Simulation summary

Compound; Space group; System; Method; Remark; Result; measured
rhombohedral NiO (nickel(II) oxide); R-3m; P substituting for O, 1 of 14 replaced; HSE03; -; theoretical HOMO-LUMO energy gap ΔEHL 0.000 eV; -
rhombohedral Co2LaGe; R-3m; -; PBEsol; -; density of states N(E) averaged over approximately EF ± 0.4 eV 0.975 states/eV per atom; -
thortveitite-type yttrium pyrosilicate; -; (110)-oriented surface, 16.3 Å thick; HSE06@PBE; -; theoretical lowest direct band-gap energy E_dir 5.895 eV; -
orthorhombic PtIrSi2; Pmc21; (010)-oriented surface, 12.0 Å thick; PBEsol; -; electron work function 4.74 eV; -
trigonal In3Ni2; P-3m1; (10-10)-oriented surface, 11.3 Å thick; LDA; -; density of states N(E) averaged over approximately EF ± 0.2 eV 0.489 states/eV per atom; -
tetragonal Ni3PtFe2; P4/mmm; -; PBEsol; -; "elastic stiffness constant C13 181.1 GPa; elastic stiffness constant C33 294.2 GPa; elastic stiffness constant C44 125.8 GPa; highest spin moment of any atom 2.639 μ_B; νH 0.314; polycrystalline longitudinal elastic wave velocity vl 5.530 km s⁻¹"; -
cubic spinel germanium nitride; -; -; HSE06@PBE; -; theoretical bandgap energy 3.35 eV; -
tolbachite (copper(II) chloride); -; 2D form, 4 layers thick; r2SCAN+D3(BJ); -; ionisation energy 7.09 eV; -
orthorhombic TiHf2N3; Immm; (010)-oriented surface, 4.5 Å thick; r2SCAN+rVV10; -; electron work function 2.76 eV; -
hexagonal AgLi2P; P63/mmc; Cd substituting for Li, dopant: Cd, 6.25%; optB88-vdW; -; density of states N(E) averaged over approximately EF ± 0.4 eV 0.100 states/eV per atom; -
4H-tin disulfide; -; 2D form, 2 layers thick; LDA; -; ionisation energy 6.86 eV; SnS2 (P-3m1): ionisation energy 6.44 eV (single crystal, 300 K, slight surface contamination, possible band bending, XPS)
trigonal ordered Hf0.5Zr0.5S0.5Se1.5; P3m1; neutral vacant Hf site, pure-element reservoirs, 24-atom supercell; PBE+D3(BJ); -; formation energy 7.16 eV; -
AlNb2C MAX phase; -; In substituting for Al, 1 of 8 replaced; PET-OMat-S (machine-learned potential); -; substitution energy E_sub 0.50 eV; -
tetragonal ordered Hf0.4Ti0.6N; I4/mmm; neutral vacant N site (next to 1 Hf and 5 Ti), pure-element reservoirs, 50-atom supercell; PBEsol; -; formation energy 2.78 eV; -
rhombohedral AsAlO3; R3m; -; PBE0@PBE; -; theoretical bandgap energy 6.24 eV; -
antifluorite Rb2Se; Fm-3m; -; r2SCAN+D3(BJ)-ATM; -; theoretical bandgap energy 2.24 eV; -
trigonal TaSiC2; P3m1; neutral vacant C site (site 6 of 6), pure-element reservoirs, 36-atom supercell; PBE; -; formation energy 1.12 eV; -
Zn4S3Se; P3m1; (11-20) surface, 5.7 Å film; LDA; -; ionisation energy 6.30 eV; -
B8 magnesium telluride; -; Bi substituting for Te, 1 of 24 replaced; r2SCAN; -; substitution energy E_sub 2.63 eV; -
monoclinic ordered Sc0.5In0.375Al0.125N; Cm; -; r2SCAN+rVV10; doubtful: it includes the strain energy of another functional's geometry; enthalpy of formation -1.28 eV per atom; -
CuPt-ordered In0.5Ga0.5As; -; (11-20)-oriented surface, 4.2 Å thick; PBE; -; ionisation energy 5.07 eV; -
monoclinic SnHfO4; P21/c; (001)-oriented surface, 5.3 Å thick; LDA; -; ionisation energy 7.14 eV; -
monoclinic TiSe2 (titanium diselenide); C2/m; -; PBE+D3(BJ); -; atomic volume 20.5 Å3/atom; TiSe2 (P-3m1): volume 21.60 Å³/atom (diffraction)
tetragonal TaSiAs; P4/nmm; (100)-oriented surface, 5.2 Å thick; LDA; -; density of states N(E) averaged over approximately EF ± 0.2 eV 0.886 states/eV per atom; -
orthorhombic ordered Ta0.5Nb0.5WO4; Cmm2; (010)-oriented surface, 3.5 Å thick; PBEsol; -; theoretical bandgap energy 0.00 eV; -
orthorhombic WVSi4; Cmmm; (010)-oriented surface, 11.7 Å thick; r2SCAN; -; electron work function 4.44 eV; -
rhombohedral InAuO2; R-3m; neutral vacant O site, periodic cell with 28 atoms; LDA; -; density of states N(E) averaged over approximately EF ± 0.4 eV 0.025 states/eV per atom; -
Ga2Al2P3As; Pm; -; PBEsol; -; enthalpy of formation -0.45 eV per atom; -
monoclinic ordered Cd0.4Zn0.6S; Cm; neutral vacant Zn site (site 1 of 3), periodic cell with 30 atoms; PBE; doubtful: the moment doesn't fit the electron count, so bands are partly filled on this k-mesh; "total magnetization of the cell 1.556 μ_B; highest spin moment of any atom 0.225 μ_B"; -
tetragonal Mn2Mg2N; P4/mmm; neutral vacant Mn site (10-fold site), periodic cell with 30 atoms; PBE; not the ground state; "density of states N(E) averaged over approximately EF ± 0.4 eV 0.655 states/eV per atom; spin polarization near the Fermi level -29.31 %; highest spin moment of any atom 3.721 μ_B"; -
monoclinic ordered Mg0.5Zn0.5Cl2; C2/m; 2D form, 2 layers thick; HSE06@PBE; -; theoretical bandgap energy 5.97 eV; -
cubic Cu (copper); Fm-3m; -; PW91; -; "density of states N(E) averaged over approximately EF ± 0.2 eV 0.296 states/eV per atom; average band velocity magnitude at EF 11.00 10⁵ m/s"; -